Computed values

According to r2SCAN+SOC, orthorhombic La₂Ti₂HfZrPt₄ in C222, #21 has an enthalpy of formation of -1.0 eV/atom.
At the MACE-MPA-0 (machine-learned potential) level, orthorhombic IrB in Cmcm, #63 (-1.5% (010) biaxial strain) shows a mean atomic volume of 11 A^3/atom.
At the PBEsol level, MnP-type ZrTe (under an applied pressure of 3 GPa) shows a N(E) within ~0.2 eV of EF of 0.398 states/eV per atom.
At the PET-OMAD-S (machine-learned potential) level, rhombohedral Lu6MoO12 in R-3 (remark: without LO-TO splitting) shows a top zone-centre optical mode of 718 1/cm.
At the HSE06 level, monoclinic BaCaAl₄O₈ in Pm, #6 (-1.5% (100) biaxial strain) shows a lowest photon energy hν with α ≥ 10 μm⁻¹ of 7.088 eV, an optical reflectance for 589 nm light of 7.310 %, an index of refraction at 589 nm of 1.741, an absorption index k at 589 nm of 0.000, an index of refraction at 193 nm of 2.000 and an absorption index k at 193 nm of 0.027.
According to vdW-DF-C09, trigonal BaIrGeO₆ in P312, #149 (ε_biax = +2% in the (0001) plane, all other strains zero) has a N(E) within ~0.2 eV of EF of 0.677 states/eV per atom, a near-EF spin polarization of 33.01 % and a largest single-site spin moment (m_max) of 0.750 μ_B.
At the HSE06 level, MgAu5Sn in P4/mmm shows a lowest zone-center optical phonon frequency (negative if imaginary) of 50.24 1/cm.
At the r2SCAN level, trigonal HfMnCrO₆ in P312, #149 shows a near-EF spin polarization of 100 % and a largest single-site spin moment (m_max) of 2.810 μ_B.
At the rVV10 level, tetragonal MnCo₂Tl₃ in P4/mmm, #123 (remark: doubtful: it includes the strain energy of another functional's geometry) shows an enthalpy of formation of 0.6 eV/atom.
According to r2SCAN, trigonal RuIr in P-3m1, #164 has a mean atomic volume of 14 A^3/atom.
According to PET-OMAD-S+D3(BJ) (machine-learned potential), Cs2TlBiCl6 in Fm-3m has a bulk modulus B of 21 GPa.
According to PBEsol, L12 CrPt3 in Pm-3m (+3% biaxial strain in the (110) plane, other dimensions held) has an orbital contribution to the magnetic moment of the most magnetic element of 0.174 μ_B and a mean in-plane stress (negative in compression) of 15.19 GPa.
According to EAM (force field), tetragonal TiCu₂Al in P4/mmm, #123 (P4/mmm-ordered, unlike-pair fraction 33%) has a total-energy difference E − E(ordered Fm-3m) of -39.76 meV/atom.
According to MACE-MPA-0 (machine-learned potential), rhombohedral Ni₂RuAl₄ in R3m, #160 has an elastic modulus C44 of 54.51 GPa, a Hill-averaged Poisson ratio of 0.321, a vL (polycrystal) of 6.000 km/s, a transverse wave speed cT in a polycrystalline solid of 3.084 km/s and an elastic Debye temperature θD of 428.9 K.
At the PBEsol level, orthorhombic TaSi₃C₄ in Amm2, #38 shows a lowest zone-center optical phonon frequency (negative if imaginary) of 119.6 1/cm.
According to r2SCAN, orthorhombic Ca₂Mg₂SiGe in Pmc2₁, #26 has a lowest photon energy hν with α ≥ 10 μm⁻¹ of 1.541 eV, an optical reflectance for 589 nm light of 51.43 %, an index of refraction at 589 nm of 5.090, an absorption index k at 589 nm of 2.198, an index of refraction at 193 nm of 0.872 and an absorption index k at 193 nm of 1.912.
According to LAK, monoclinic Ti₂IrAl₅ in C2/m, #12 has a N(E) within ~0.2 eV of EF of 0.455 states/eV per atom.
At the rev-vdW-DF2 level, orthorhombic BiSBr in Pnma, #62 (lattice parameters set to BiSI values) (remark: doubtful) shows a directionally averaged hole effective mass (harmonic mean) of 2.076 m_e.
According to PET-OMat-S (machine-learned potential), monoclinic Cs₂CaPb₂Te₄ in C2/m, #12 has an enthalpy of formation of -0.9 eV/atom.
According to HSE06, Ag4TiGeSe2Te4 in Cm has a calculated direct band gap of 0.928 eV.
At the evGW@r2SCAN level, triclinic C₁₁H₁₇NSe₃ in P1, #1 shows a calculated direct band gap of 5.887 eV.
According to r2SCAN, hexagonal YPd₂Al in P6₃/mmc, #194 (-1% (0001) biaxial strain) has a lattice strain Δd/d0 of the (0001) planes of 1.092 %.
At the r2SCAN level, monoclinic Y₃Pd₂Hg₄ in C2/m, #12 shows a ⟨d⟩ from the Hg site to its 3 NNs of 2.784 angstrom.
When unstrained AlAs (F-43m) is measured, the volume is 22.67 Å³/atom (diffraction). At the GFN1-xTB (tight binding) level, AlAs (-2% (001) biaxial strain) shows a mean atomic volume of 21 A^3/atom.
According to r2SCAN, KNbO3 in Amm2 (+3% shear strain between [001] and [100]) has an E(ε) − E(0) of 2.978 meV/atom and a shear stress τ of 2.577 GPa.
At the SOGGA11 level, orthorhombic Sr₂Fe₂O₅ in Pbcm, #57 shows a magnetic moment per atom of 0.9 Bohr magnetons per atom.
According to LAK, rhombohedral Sc₃IrO₆ in R-3, #148 (remark: doubtful: it includes the strain energy of another functional's geometry) has an enthalpy of formation of -3.1 eV/atom.
At the HSE06 level, Ta4VTi5 in P4/mmm (on the lattice of Ta4VMn5) shows a N(E) within ~0.2 eV of EF of 1.186 states/eV per atom.
At the PBEsol level, trigonal Na₂LiCoH₆ in P-3m1, #164 shows a mean atomic volume of 10 A^3/atom.
At the PET-MAD-S 1.6 (machine-learned potential) level, rhombohedral AlInS₂ in R-3m, #166 (lattice parameters set to ScInS₂ values) shows an elastic modulus C44 of 20.03 GPa, a Hill-averaged Poisson ratio of 0.238, a vL (polycrystal) of 4.310 km/s, a transverse wave speed cT in a polycrystalline solid of 2.527 km/s and an elastic Debye temperature θD of 293.6 K.
According to HSE06, C16 Al₂Cu (-2.4% (100) biaxial strain) has a N(E) within ~0.2 eV of EF of 0.284 states/eV per atom and a mean in-plane stress (negative in compression) of -6.047 GPa.
At the LDA level, triclinic C₁₅H₁₀O₂ in P-1, #2 shows a directionally averaged hole effective mass (harmonic mean) of 2.324 m_e.